First-principles data

When the (010) surface plane of intermetallic Au<sub>5</sub>Ag<sub>4</sub>In<sub>2</sub> in Pbam (9.3 Å thick film) is calculated with DFT-HSE06, the calculated band-gap energy is 0.0 eV. When the (100) surface plane of Cu<sub>2</sub>MnSiS<sub>4</sub> in I-42m (7.9 Å thick film) is calculated with HISS, the VBM depth below vacuum is 7.0 eV. We ran DFT-r2SCAN on the strontium gallium oxide SrGa<sub>4</sub>O<sub>7</sub> in C2/c and found that its lattice constant a is 13.49 Å, its lattice parameter b is 9.215 Å, its lattice parameter c is 5.712 Å and its ∠(a, c) of the conventional cell is 105.8 °. When it is measured, a = 13.462, b = 9.22, c = 5.708 Å (powder XRD, on the paper's own axes). When Li<sub>2</sub>TeF<sub>6</sub> in P-31m is calculated with HSEsol, the calculated band-gap energy is 5.4 eV. When the (10-10) surface plane of intermetallic IrGa<sub>2</sub> in P-62m (12.3 Å thick film) is calculated with DFT-HSE06, the electronic DOS in a window of about ±0.2 eV centered on the Fermi energy is 0.328 states/eV per atom. We ran DFT-HSE06 on the (110) surface plane of intermetallic Au<sub>8</sub>Ag in I4/mmm (18.3 Å thick film) and found that its calculated band-gap energy is 0.0 eV. We ran DFT-PBEsol on the (100) surface plane of tin germanide SnGe<sub>3</sub> in P2/m (d<sub>slab</sub> = 6.8 Å, hydrogen termination) (remark: doubtful: a label or description may not fit the structure that was computed) and found that its E<sub>vac</sub> − E<sub>CBM</sub> is 4.3 eV. We ran HSE12 on intermetallic MnPd<sub>3</sub>Al<sub>4</sub> in P4/mmm and found that its total magnetic moment per atom is 0.4 μB/atom. We ran DFT-HSE06 on a neutral Li interstitial in Rb2PtAs2 in C2/c (30-atom cell) and found that its calculated max. energy gap near E<sub>F</sub> is 0.700 eV, its calculated HOMO-LUMO energy gap ΔE<sub>HL</sub> is 0.700 eV, its net spin magnetic moment per cell is 1 μ_B and its maximum local spin moment is 0.169 μ_B. When a neutral Si monovacancy (site 5 of 5) in SiGe in Imm2 (supercell size: 32 atoms) is calculated with DFT-r2SCAN, the mean outward NN displacement Δr around the defect is -0.148 Å and the largest displacement of a host atom is 0.284 Å. We ran mBEEF on the (110) surface plane of titanium telluride Ti<sub>2</sub>Te in I4/mmm (12.3 Å thick film) and found that its work function Φ is 3.7 eV. When Ce<sub>2</sub>S<sub>3</sub>O in Pn-3m is calculated with DFT-PBEsol, the m<sub>h</sub>* (harmonic average over directions) is 0.863 m₀ and the Γ-point frequency of the computational cell's topmost phonon branch is 327.4 cm^-1. We ran DFT-r2SCAN on the (100) surface plane of YCuBC in P4/nmm (7.1 Å thick film) and found that its calculated band-gap energy is 0.0 eV. We ran r2SCAN+SOC on Au replacing Zn in intermetallic Y<sub>4</sub>Ag<sub>3</sub>Zn in P4/mmm (site fraction 1/4) and found that its electronic DOS in a window of about ±0.4 eV centered on the Fermi energy is 0.687 states/eV per atom. We ran DFT-PBEsol on a neutral Te monovacancy in silver indium gallium telluride Ag<sub>2</sub>InGaTe<sub>4</sub> in I-42m (32-site supercell, all Δμ = 0 relative to the elemental phases) and found that its defect formation enthalpy ΔH<sub>f</sub> is 2.1 eV. When the (11-20) surface of Mg2NiO3 in P-3m1 (7.5 Å film) is calculated with DFT-HSE06, the calculated band-gap energy is 2.5 eV.